Simulation summary

According to r2SCAN+rVV10, TlPbBr2Cl (No. 63) has a mean atomic volume of 32.6 Å³/atom.

According to r2SCAN meta-GGA, GdAgGe (P-62m) has a mean atomic volume of 21.1 Å³/atom. Measurements on it find a volume of 20.92 Å³/atom (diffraction).